{"formula": "dhcp Co", "sg": "No. 194", "xc": "GGA-PBEsol", "mass density [g/cm3]": 9.442, "nearest-neighbor distance averaged over all atoms [Å]": 2.440, "unit-cell edge length a [Å]": 2.455, "c [Å]": 7.945, "mean bond length between the Co site and its 12 nearest neighbours [Å]": 2.447, "experimental value": "Co (hexagonal, P63/mmc): density = 8.9 g/cm³ (298 K)"}
{"formula": "ordered Ta0.6Nb0.4Ru", "sg": "No. 123", "xc": "PET-MAD-S 1.6 (machine-learned potential)", "remark": "doubtful: it relaxed to a cell whose proportions differ from the given one's by over 8%", "isotropic shear modulus μ (Hill approximation) [GPa]": 35.08, "modulus of elasticity (Hill average) [GPa]": 99.49, "c11 [GPa]": 233.2, "c12 [GPa]": 198.6, "c13 [GPa]": 193.5, "c33 [GPa]": 203.8}
{"formula": "zinc-blende ZnSe", "sg": "F-43m", "xc": "GW (G0W0@LDA)", "calculated direct band gap [eV]": 1.826, "experimental value": "band gap = 2.7 eV (p-type)"}
{"formula": "TiSi", "sg": "No. 65", "xc": "PW91", "V/N [A^3/atom]": 15}
{"formula": "rocksalt TlI", "xc": "rSCAN", "Voigt-Reuss-Hill Poisson ratio ν_VRH": 0.325, "speed of sound (longitudinal, polycrystalline) [km/s]": 1.978, "isotropic aggregate VS [km/s]": 1.008, "θD^el [K]": 95.54, "experimental value": "TlI (Cmcm): Debye temperature = 103 K (polycrystal, calorimetric, specific heat at 1.7-20 K)"}
{"formula": "Ge5Si", "sg": "Imm2", "case": "+1% biaxial strain in the (001) plane, other dimensions held", "xc": "r2SCAN0", "remark": "doubtful: the step to a band edge, which was taken from another method's bands, may not hold here", "calculated Eg [eV]": 1.7}
{"formula": "RuHfPb2O6", "sg": "No. 123", "case": "under 5 GPa", "xc": "GGA-PBE", "unit-cell edge length a [Å]": 4.030, "c [Å]": 8.083, "mass density [g/cm3]": 9.992, "nearest-neighbor distance averaged over all atoms [Å]": 2.163}
{"formula": "Sn4Cu2AuCo", "sg": "No. 10", "case": "under biaxial strain of -3% in the (001) plane", "xc": "GGA-PBE", "average DOS within approximately ±0.2 eV of the Fermi level [states/eV per atom]": 0.497}
{"formula": "high quartz (SiO2)", "case": "[1-100] axis strained uniaxially by +0.5%", "xc": "GGA-PBE", "effective mass of electrons [mₑ]": 0.52, "experimental value": "SiO2 (amorphous): electron mass = 0.5 m_e (film, tunnelling effective mass, thermally grown thin oxide, Fowler-Nordheim tunnelling)"}
{"formula": "CrNbW2N4", "sg": "No. 156", "case": "under biaxial strain of +2% in the (0001) plane", "xc": "AM05", "average DOS within approximately ±0.4 eV of the Fermi level [states/eV per atom]": 0.522}
{"formula": "TaMo2VC4", "sg": "No. 160", "case": "under biaxial strain of -4.5% in the (10-10) plane", "xc": "PET-OMAD-S (machine-learned potential)", "strain energy per atom [meV per atom]": 70.83, "mean biaxial stress (tension positive) [GPa]": -26.21}
{"formula": "In2YSc3N6", "sg": "No. 12", "xc": "LDA", "directional harmonic mean hole mass ⟨1/mh*⟩⁻¹ [mₑ]": 0.517}